Formula; Symmetry; Case; expt.; Method; Remark; Result
CdTe; -; +0.8% uniaxial strain along [001]; unstrained CdTe (F-43m): volume 34.01 Å³/atom (diffraction); MACE-MPA-0 (machine-learned potential); -; volume 36.9 Å³ per atom
cubic TiSrO3; -; -; smallest direct gap 3.77 eV (cubic perovskite, single crystal, 300 K, spectroscopic ellipsometry); RPBE; -; theoretical smallest direct gap 2.207 eV
TiSn2S4Se2; -; sheet; -; r²SCAN; doubtful: it includes the strain energy of another functional's geometry; formation energy -0.75 eV per atom
HfSi5N8; I-4; -; -; MACE-MPA-0 (machine-learned potential); -; volume 10.7 Å³ per atom
β-BiI; -; +1.5% biaxial strain in the (001) plane; -; revPBE+D3; -; "hole mass (harmonic mean over directions) 0.616 m_e; energy relative to the unstrained cell 2.866 meV/atom; mean in-plane stress, positive in tension 0.711 GPa"
ZrSnS2Se2; Cm; +1.2% biaxial strain in the (100) plane; -; PBE+D3(BJ); -; theoretical band gap 0.00 eV
As2FeGaO6; R3; -; -; PBEsol; -; "density 4.845 g/cm³; mean distance to the nearest neighbour 1.848 Å; lattice constant a 5.496 Å; lattice constant c 14.60 Å; mean distance from the As site to its 3 nearest neighbours 1.835 Å"
Ga5AlP3As3; Pm; +1.2% biaxial strain in the (010) plane; -; GFN1-xTB (tight binding); -; "energy relative to the unstrained cell 2.570 meV/atom; mean in-plane stress, positive in tension 1.500 GPa"
SnTaS4; -; sheet, -1.5% uniaxial strain in its plane, at right angles to a shortest lattice vector; -; LDA; -; "density of states within about 0.2 eV of the Fermi level 0.423 states/eV per atom; energy relative to the unstrained cell 1.768 meV/atom; uniaxial stress, positive in tension -1.140 N/m"
monoclinic MgSe2O5; C2/c, no. 15; -; -; LDA; -; theoretical band gap 3.02 eV
trigonal Cd3Mg3SeTe5; P3m1, no. 156; +2.4% biaxial strain in the (10-10) plane; -; PBE0@PBE; -; theoretical smallest direct gap 1.911 eV
Na2GeO3; Cmc21; at 20 GPa; -; LDA; -; hole mass (harmonic mean over directions) 1.053 m_e
tetragonal Ge4Si; I-4m2, no. 119; -; Si0.2Ge0.8 (hexagonal (lonsdaleite, 2H) random alloy, P63/mmc): band gap 0.57 eV (nanostructure, 4 K, photoluminescence); revTPSS; -; theoretical smallest direct gap 0.324 eV
orthorhombic Mo2W3N5; Amm2, no. 38; +1.6% biaxial strain in the (100) plane; -; optB86b-vdW; -; density of states within about 0.2 eV of the Fermi level 0.535 states/eV per atom
tetragonal MoW2Ge3Si3; I4mm, no. 107; +1% biaxial strain in the (001) plane; -; r²SCAN; -; "energy relative to the unstrained cell 3.971 meV/atom; mean in-plane stress, positive in tension 4.552 GPa"
YLuSi2O7; C2/c; -; -; mBJ; -; electron effective mass 2.08 electron masses
GaAs; -; sheet; -; PBE; -; "mean distance to the nearest neighbour 2.369 Å; height between the outermost atoms 0.000 Å; lattice constant a 4.103 Å; mean distance from the As site to its 3 nearest neighbours 2.369 Å"
trigonal AlAgS2; P3m1, no. 156; +1% uniaxial strain along [1-100]; unstrained AlAgS2 (chalcopyrite, I-42d): refractive index 2.3; PBEsol; -; "lowest optical phonon at the zone centre (negative if imaginary) 45.54 cm⁻¹; mean electronic relative permittivity 8.059; long-wavelength refractive index (mean over directions) 2.839"
Cu2InGaSe4; I-4; +4.5% uniaxial strain along [001]; -; PET-OMat-S (machine-learned potential); -; volume 24.2 Å³ per atom
IrCo3; R-3m; -; -; AM05; doubtful: it includes the strain energy of another functional's geometry; formation energy 0.12 eV per atom
hexagonal MoWO4; P-6m2, no. 187; -; -; optB88-vdW; without LO-TO splitting; highest zone-center phonon 717 cm⁻¹
SnSe2; -; sheet; -; SevenNet-0+D3(BJ) (machine-learned potential); -; lowest optical phonon at the zone centre (negative if imaginary) 108.5 cm⁻¹
FeNiPBr; -; sheet; -; PBEsol; doubtful; work function 4.78 eV
AgAl; Cmmm; at 2.5 GPa; AgAl (R-3m) at ambient pressure: volume 17.18 Å³/atom (diffraction); PBEsol; -; volume 16.1 Å³ per atom